DFT results

With r2SCAN+rVV10, we obtain for a neutral V_W center in YWN₂ (#62) (W-rich chemical potentials) an E_form of 2.49 eV.

With r2SCAN meta-GGA, we obtain for Ta₂MoC₃ (#71) a bulk modulus of 339 GPa.

With G₀W₀@r2SCAN (with r2SCAN's spin-orbit coupling added), we obtain for Ge₄TeSe₃ (#160) a calculated G0W0+SOC direct band gap of 0.36 eV and a calculated minimum direct gap minus fundamental gap from G0W0 with spin-orbit coupling of 0.06 eV.

With r2SCAN+rVV10, we obtain for Cs₂KSb₂Br₉ (#164) a bulk modulus of 16 GPa.

Calculations on Cs₂AgNbS₄ (#70) with r2SCAN+rVV10 yield an E_f of -1.24 eV per atom.

With r2SCAN meta-GGA, we obtain for Pt₄₀Cu₁₄Zn₂Si₈C (#8) (spin polarization neglected) a density ρ of 16.48 g/cm3, an atomisation energy per atom of 5.42 eV per atom and a total DOS at the Fermi energy of 0.443 per eV per atom.

Calculations on Sb₂Se₂S (#166) (orbitals: S Sb Se) with r2SCAN+D4 yield a proportion of selenium p states at the top of the valence band of a free-standing single layer of 52 %, a relative S-s weight at the conduction band edge of the isolated layer of 9 %, a relative S-p weight at the conduction band edge of the isolated layer of 0.00 %, a relative Sb-s weight at the conduction band edge of the isolated layer of 4 %, a relative Sb-p weight at the conduction band edge of the isolated layer of 64 % and a relative Se-s weight at the conduction band edge of the isolated layer of 9 %.

Calculations on CaLa₂TiO₆ (#14) with r2SCAN+rVV10 yield a net spin moment of 0.00 μ_B/atom.

Calculations on the (10-10) surface of InAlO3 (P63/mmc) with HSE06, as a correction to r2SCAN+rVV10 yield an ionization energy (HSE06) of 6.95 eV and a HSE06 electron affinity of 2.84 eV.

With r2SCANh, we obtain for Cu₈In₇SbSe₈S₈ (#1) (spin polarization neglected) a calculated band-gap energy of 1.06 eV.

When YBi (Fm-3m) is measured, the formation enthalpy is -44 kcal/mol (NaCl type). Calculations on B1 YBi with the RPA on formation and cohesion (on r2SCAN's orbitals) yield a RPA energy of formation ΔE_f of -1.10 eV per atom and a RPA cohesive energy of 4.50 eV per atom.

With r2SCAN meta-GGA, we obtain for the (211) surface of Pb15SnTe16 (Im-3m) a surface energy γ of 0.32 J m⁻².

Calculations on BaIn₂Sb₄ (#62) (compare: mixture) with RPBE against the same mixture relaxed again yield a RPBE reaction energy for formation from the competing phases of 29 meV/atom.

With r2SCAN+rVV10, we obtain for corundum-type In₂S₃ a splitting between the lowest and next conduction bands at the conduction band minimum of 1.65 eV, a smallest energy separation to the next band among states near the valence band maximum of 0.08 eV, a minimum eigenvalue of the hole effective-mass tensor of 0.94 m_e, a hole effective mass in the heaviest direction of 1.06 m_e, a splitting between the spin-up and spin-down valence band maxima of 0.00 eV and a separation ΔE between the top valence band and the next lower band at the hole band edge of 0.26 eV.

Calculations on MgNi3O4 (Pm-3m) with r2SCAN+U yield a rigidity modulus of 116 GPa and a modulus of elasticity of 292 GPa.

With QSGW with the vertex, we obtain for SnGe₇Te₈ (#160) a bandgap E_g (QSGW + vertex) of 0.58 eV.

Calculations on chalcopyrite MgSnP₂ with DD-RSH-CAM with spin-orbit coupling yield a calculated band-gap energy of 2.29 eV.

Calculations on the (001) surface of NiMnV4O12 (P-1) with r2SCAN+U yield an ionization potential of 6.08 eV.

Experiment gives ZnSnP2 (I-42d) a formation enthalpy of -86.6 kJ/mol, or -0.224 eV/atom. With HSE06+D3, we obtain for ordered chalcopyrite ZnSnP₂ an E_f of -0.24 eV per atom.

Calculations on LaZn3In (Cmme) with r2SCAN+rVV10 yield an elongation of the Wulff shape of 1.12, an equilibrium crystal shape (ECS) flatness of 1.02, a surface area fraction of the dominant form on the equilibrium crystal shape of 28 %, a weighted surface energy of the Wulff shape of 1.231 J m⁻², an E_f of a 5 nm nanoparticle of -0.241 eV per atom and an ECS sphericity of 0.94.

With r2SCAN+rVV10, we obtain for Sc₂Nb₃Ge₃ (#38) a net spin moment of 0.00 μ_B/atom.

As measured, Ba4In6O13 (Iba2) has a volume of 15.51 Å³/atom (diffraction). Calculations on Ba₄In₆O₁₃ (#45) with r2SCAN+rVV10 yield an average volume per atom of 15.6 Å3/atom.

Calculations on a neutral v_V center in Al₂V₂O₇ (#15) (V-rich chemical potentials) with r2SCAN+U yield an E_form of 4.76 eV.

Calculations on TiNb₃Sn₂C₂ (#156) with r2SCAN meta-GGA yield an E_f of -0.56 eV per atom.

With r2SCAN meta-GGA, we obtain for a Fᵢ center in Zr₄AlC₃ (#194) an interstitial fluorine binding energy of 4.11 eV, a relaxation volume Ω_rel of an interstitial fluorine atom of 2.4 Å³ and a change in total magnetization of the cell upon insertion of one F atom of 0.00 μ_B.

With r2SCAN meta-GGA, we obtain for La2Ti2O7 (Cmc21) an E_f of -3.63 eV per atom.

With RPBE, we obtain for HfGeO₄ (#88) (compare: mixture) a RPBE band gap of 3.96 eV.

Calculations on Li₁₆NiFe₈B₇O₃₂ (#5) with HSE06 hybrid DFT yield a density ρ of 3.26 g/cm3 and a ΔE vs. competing phases of 49 meV/atom.

Calculations on the (111) surface of W4B3 (C2/m) with r2SCAN meta-GGA yield a surface energy γ of 2.50 J m⁻².

With r2SCAN+rVV10, we obtain for La₁₆Pd₁₅GeSb₃₂ (#121) an average volume per atom of 25.6 Å3/atom.

Calculations on AlGeO3 (P-31m) (start: r²SCAN) with G₀W₀@r2SCAN yield a minimum over k of E_c(k) − E_v(k) in r2SCAN-based G0W0 of 6.29 eV and an energy of the minimum direct gap above E_g in r²SCAN-based G₀W₀ of 0.00 eV.

With r2SCAN meta-GGA, we obtain for Sr24CoIr7O48 (P-1) (remark: the magnetic order is undecided) a largest atom-resolved magnetic moment of 1.42 μ_B, a saturation magnetisation μ_0M_s of 0.00 T and a lowest energy among non-FM spin configurations, referenced to FM of -13 meV per magnetic atom.